DFT-r2SCAN run on MgSiAs₂O₈ [Amm2], +1% strain applied along the [010] axis finished: atomic volume = 11.2 A^3/atom
GW (G₀W₀@PBE) run on Mg₂PI [R3m] finished: calculated lowest direct bandgap = 2.191 eV
r2SCAN+rVV10 run on intermetallic WRu [P4/mmm] finished: DOS within ~0.2 eV of E_F = 0.918 states/eV per atom, average Fermi velocity = 6.312 10⁵ m/s
DFT-PBE run on Fe₃AlH (iron aluminum hydride) [Pm3̄m], ferromagnetic (111) planes stacked antiferromagnetically finished: DOS within ~0.4 eV of E_F = 0.955 states/eV per atom, largest local magnetic moment (spin contribution) = 1.571 Bohr magnetons
SevenNet-l3i5+D3(BJ) (machine-learned potential) run on ordered In₀.₄Al₀.₆As [C2], +2% equibiaxial strain in (001) finished: total energy per atom referenced to zero strain = 5.896 meV atom⁻¹, avg. in-plane stress (+ = tension) = 1.874 GPa
DFT-PBEsol run on intermetallic TaRuCoAl [P4mm], +0.75% equibiaxial strain in (001) finished: lowest zone-centre optic mode frequency (negative when imaginary) = 139.0 cm-1
DFT (LDA) run on RuCo3GeSi3 [R3], +1.5% biaxial strain in the (0001) plane finished: total magnetic moment per atom = 0.07 Bohr magnetons per atom
DFT (LDA) run on CaCr₂PAs [P3m1], P = 4 GPa finished: total magnetic moment per atom = 0.18 Bohr magnetons per atom
DFT-r2SCAN run on ordered W₀.₅Mo₀.₅S₃ [Amm2] finished: formation energy from the elements = -0.26 eV/atom
PBE+D3 run on simple cubic Si finished: DOS within ~0.2 eV of E_F = 0.419 states/eV per atom
DFT-PBE run on Li₂TaNbS₆ (lithium tantalum niobium sulfide) [R3], -2% equibiaxial strain in (0001) finished: atomic volume = 19.0 A^3/atom
DFT-PBEsol run on TiO₂ (titanium oxide) [P4₂/nmc], using the HfO₂ cell parameters (remark: without LO-TO splitting) finished: maximum zone-center phonon frequency (no LO-TO splitting) = 577 cm-1; vs observed: unstrained TiO2 (P42/mnm): highest zone-centre phonon = 828 cm⁻¹ (300 K, polarised Raman)